Computed values

We ran DFT-r2SCAN on Ac2ZrTiO6 (space group P21/c) and found that its max. atomic moment is 1.07 μB, its magnetization is 0.00 T, its spin polarization ratio at the Fermi energy (absolute value) is 0.0 % and its magnetic energy difference ΔE = E$_{other}$ − E$_{FM}$ (lowest-energy other order) is -33 meV per magnetic atom.
We ran r2SCAN+U on trigonal Cs$_{3}$Co$_{2}$O$_{5}$Br (space group P3m1, trigonal) and found that its ρ is 4.38 g cm⁻³ and its signed distance to the hull of all other phases (positive above) is 93 meV atom⁻¹.
We ran DFT-r2SCAN on cubic LiTbGa$_{6}$ (space group Fm$\bar{3}$m, cubic) and found that its enthalpy of formation is -0.3 eV/atom.
When rhombohedral Lu$_{2}$Rh$_{17}$ (space group R$\bar{3}$m, rhombohedral) is calculated with DFT-r2SCAN, the V/N is 15 Å³/atom.
When monoclinic Bi$_{2}$NiMnO$_{6}$ (space group P2$_{1}$/c, monoclinic) is calculated with r2SCAN+U, the ρ is 8.99 g cm⁻³ and the signed distance to the hull of all other phases (positive above) is 19 meV atom⁻¹.
When tetragonal Rb$_{2}$MgCdBr$_{6}$ (space group P4/m, tetragonal) is calculated with HSE06, on r2SCAN's cells, the pressure derivative of the HSE06 energy gap is 178.1 meV per GPa and the dE_g/d(ln V) (HSE06) is -5.00 eV.
We ran DFT-HSE06 on rhombohedral PbMgO$_{3}$ (space group R3c, rhombohedral) and found that its net magnetization is 0.0 μB per atom.
When triclinic Mn$_{2}$Ta$_{2}$O$_{9}$ (space group P1, triclinic) is calculated with DFT-r2SCAN, the V/N is 11 Å³/atom.
We ran r2SCAN+U on tetragonal MgMn$_{2}$Cl$_{6}$ (space group P4$_{2}$/mnm, tetragonal) and found that its calculated minimum direct energy gap is 4.42 eV.
When tetragonal ZnMnSe$_{2}$ (space group P$\bar{4}$m2, tetragonal) (start: HSE06) is calculated with spin-polarised G0W0@HSE06 (with PBE+U's spin-orbit coupling added), the SOC-corrected G₀W₀ bandgap (HSE06 starting point) is 3.32 eV, the exchange splitting of the conduction band minimum from G0W0 on top of HSE06 including spin-orbit coupling is 0.00 eV and the HSE06+G0W0+SOC energy of the lowest empty d level relative to the conduction band minimum is 0.56 eV.
We ran DFT-r2SCAN on rhombohedral LuAl$_{3}$O$_{6}$ (space group R3, rhombohedral) and found that its V/N is 10 Å³/atom.
We ran r2SCAN+rVV10 on LiMgAs (space group P4/nmm) and found that its ρ is 2.98 g cm⁻³, its signed distance to the hull of all other phases (positive above) is 21 meV atom⁻¹ and its E$_{coh}$ per atom is 3.03 eV/atom.
We ran DFT (LDA) on baddeleyite-type TiO$_{2}$ and found that its V/N is 9 Å³/atom. As measured, TiO2 (P21/c) has a volume of 8.68 Å³/atom (diffraction).
When monoclinic TiTaTeI$_{7}$ (space group P2, monoclinic) is calculated with DFT-HSE06, the calculated minimum direct energy gap is 0.67 eV.
We ran DFT-r2SCAN on orthorhombic TaMoC (space group P2$_{1}$2$_{1}$2, orthorhombic) and found that its calculated bandgap energy is 0.0 eV.
When rhombohedral AgSnSe$_{2}$ (space group R$\bar{3}$m, rhombohedral) is calculated with DFT-r2SCAN, the net magnetization is 0.0 μB per atom.